DFT results

According to r2SCAN+rVV10, orthorhombic C4CuKPt (#67) has a mean atomic volume of 16.7 Å^3/atom.
At the r2SCANh level, triclinic BeCl12Hf4Zr2 (#2) shows a mean atomic volume of 23.4 Å^3/atom.
According to r²SCAN, orthorhombic Au2Ir3Te9 (#63) has a mean atomic volume of 25.6 Å^3/atom.
At the r2SCAN+rVV10 level, orthorhombic Ba3BiLiTe2 (#64) shows a mean atomic volume of 38.7 Å^3/atom.
According to r²SCAN, tetragonal Au4Ru3V9 (#99) has a mean atomic volume of 14.4 Å^3/atom.
According to r2SCAN+rVV10, monoclinic BrInSn2Te2 (#11) has a mean atomic volume of 32.1 Å^3/atom.
According to r²SCAN, triclinic C21Sc17Ta4Ti4 (#2) has a mean atomic volume of 13.3 Å^3/atom.
According to r²SCAN, orthorhombic NiPr (#63) has a mean atomic volume of 22.3 Å^3/atom. Experiment gives NiPr (Cmcm) a volume of 22.06 Å³/atom (diffraction).
At the r2SCAN+rVV10 level, monoclinic AlIn3S8Tl4 (#9) shows a mean atomic volume of 26.8 Å^3/atom.
According to r2SCAN+U, rhombohedral calcium titanium oxide (#148) has a mean atomic volume of 12.1 Å^3/atom. Measurements on CaTiO3 (Pnma) find a volume of 11.17 Å³/atom (298 K, diffraction).
At the r2SCANh level, tetragonal B8Cu16Ga7S32Tl (#81) shows a mean atomic volume of 16.5 Å^3/atom.
At the r2SCAN+rVV10 level, orthorhombic indium(I) tetrafluoroborate (#62) shows a mean atomic volume of 14.8 Å^3/atom. In experiments on InBF4 (Pnma), the volume is 16.09 Å³/atom (diffraction).
At the r2SCANh level, triclinic Al8Bi23O48Tl (#1) shows a mean atomic volume of 15.4 Å^3/atom.
At the r²SCAN level, rock-salt scandium monophosphide shows a mean atomic volume of 18.8 Å^3/atom. Experimentally, ScP (Fm-3m) has a volume of 18.74 Å³/atom (diffraction).
At the r²SCAN level, monoclinic AsBa8Bi3Se2 (#5) shows a mean atomic volume of 39.8 Å^3/atom.
According to r²SCAN, monoclinic Ge8Pd21PtTe6 (#8) has a mean atomic volume of 17.6 Å^3/atom.